InGa4Sb5 in Imm2, No. 44 | TASK | hole effective mass (harmonic mean over directions) 0.075 m₀
YFe2Ga2C in P4/mmm, -3% biaxial strain in the (001) plane | HSE06 (remark: without LO-TO splitting) | highest optical phonon frequency at Γ 672 1/cm
LaNdRh4Pt6 in Immm, No. 71 | PBEsol+U (remark: doubtful: it includes the strain energy of another functional's geometry) | enthalpy of mixing ΔH_mix from the Cmmm end members LaRh2Pt3 and NdRh2Pt3 48.39 meV/atom
Ge2STe in R-3m, No. 166 | PET-OMAD-S (machine-learned potential) | frequency of the lowest Γ-point optical mode (negative values denote imaginary frequencies) -93.23 1/cm
LiNbO3-type magnesium titanate in R3c, No. 161, under uniaxial strain of -1.5% in the [0001] direction | r2SCAN | frequency of the lowest Γ-point optical mode (negative values denote imaginary frequencies) 255.0 1/cm | average lattice thermal conductivity at 300 K 13.70 W/mK | κL (⊥ c, 300 K) 13.78 W/mK | c-axis phonon thermal conductivity κph at T = 300 K 13.53 W/mK | Tr(κL)/3 at 300 K with zero isotopic mass variance 13.87 W/mK; vs measured: unstrained MgTiO3 (R-3): thermal conductivity 7.53 W/(m K) (commercial dielectric ceramic grade), thermal conductivity 6.7 W/(m K) (ceramic, 298 K, 1.7% porosity)
Cd4HgSeTe4 in R3m, No. 160 | r2SCAN | ΔHf -0.52 eV per atom
AuZn5 in P-62m, at 7.5 GPa | PBEsol (remark: without LO-TO splitting) | highest optical phonon frequency at Γ 234 1/cm
Mo2W5 in R-3m, No. 166 | HISS | average DOS within approximately ±0.2 eV of the Fermi level 0.300 states/eV per atom
SrCaZnBiAs in Cmc2_1, No. 36 | BEEF-vdW | ΔHf -0.84 eV per atom
KAuC2 in P4/mmm, No. 123 | DD-r²SCANH | calculated VBM–CBM gap 3.59 eV
BaRh2In in R-3m | rev-vdW-DF2 | average DOS within approximately ±0.2 eV of the Fermi level 0.769 states/eV per atom | average Fermi velocity 3.511 10⁵ m/s
Si4Ge3Sn in Cm, No. 8 | r2SCAN (remark: without LO-TO splitting) | highest optical phonon frequency at Γ 500 1/cm
TmAgSe2 in P-42_1m, No. 113 | MACE-MPA-0 (machine-learned potential) | bulk modulus B 49 GPa
CdP2 in Pna21 | PET-OMAD-S (machine-learned potential) (remark: without LO-TO splitting) | highest optical phonon frequency at Γ 458 1/cm; vs measured: CdP2 (P43212): highest zone-centre phonon 465.7 cm⁻¹ (single crystal, infrared reflectance)
D019 lanthanum trialuminide | PBEsol | cell volume per atom 21.7 Å^3/atom
CsLiZnTe2 in I-4m2 | PBEsol | bulk modulus B 23 GPa
Zr2TaNb5O12 in P1 | PBEsol | cell volume per atom 13.8 Å^3/atom
Ti3MnFe2 in P4/mmm, No. 123, pressurized to 2 GPa | WC | average DOS within approximately ±0.2 eV of the Fermi level 0.565 states/eV per atom | spin polarization near EF -38.04 % | maximum local spin moment 0.584 μ_B
SrCaZn2Cl8 in I-4 | PET-MAD-S 1.6 (machine-learned potential) | polycrystalline shear wave velocity 2.264 km/s | Debye characteristic temperature from elastic data 260.7 K
PtRhB2 in I-4m2, No. 119 | r²SCAN+D3(BJ)+SOC | average DOS within approximately ±0.2 eV of the Fermi level 0.456 states/eV per atom | average Fermi velocity 4.888 10⁵ m/s
CsMg4PAs2 in P4/mmm, No. 123, (100)-plane biaxial strain: -2% | vdW-DF3-opt1 | calculated minimum vertical band gap 1.108 eV
WZrS2Se2 in P3m1, +1.6% biaxial strain in the (0001) plane | GFN1-xTB (tight binding) (remark: doubtful: it relaxed to a cell whose proportions differ from the given one's by over 8%) | cell volume per atom 20.5 Å^3/atom
BaZnGe in P6_3/mmc, No. 194 | LDA (remark: without LO-TO splitting) | highest optical phonon frequency at Γ 211 1/cm
InGa4Al2P7 in R3m | PBEsol | polycrystalline shear wave velocity 3.519 km/s | Debye characteristic temperature from elastic data 422.6 K
ScZrN2 in R-3m, No. 166 | PET-MAD-S 1.6 (machine-learned potential) | C44 168.0 GPa | Voigt-Reuss-Hill Poisson ratio ν_VRH 0.202 | speed of sound (longitudinal, polycrystalline) 8.513 km/s | polycrystalline shear wave velocity 5.200 km/s | Debye characteristic temperature from elastic data 752.8 K
Ta2Ti3N5 in P-6m2, No. 187 | PBEsol+DMFT | calculated VBM–CBM gap 0.00 eV
Mg2Cd2S3Se in P3m1 | GLLB-SC | hole effective mass (harmonic mean over directions) 0.527 m₀
BaPbLu4O8 in Amm2, No. 38, (001)-plane biaxial strain: -3% | r2SCAN (remark: without LO-TO splitting) | highest optical phonon frequency at Γ 619 1/cm
TeSe2 in R-3m, +1% biaxial strain in the (0001) plane | HSE06+D3(BJ) | calculated minimum vertical band gap 0.339 eV
Ru2Al7 in P-31m, No. 162 | PET-OMat-S (machine-learned potential) | C44 54.55 GPa | Voigt-Reuss-Hill Poisson ratio ν_VRH 0.345 | speed of sound (longitudinal, polycrystalline) 6.097 km/s | polycrystalline shear wave velocity 2.965 km/s | Debye characteristic temperature from elastic data 400.7 K
Pb8Si7C in R3m, No. 160 | PBEsol | calculated VBM–CBM gap 0.00 eV
Ca2ZnAl6 in C2/m | HSE06 | average DOS within approximately ±0.2 eV of the Fermi level 0.309 states/eV per atom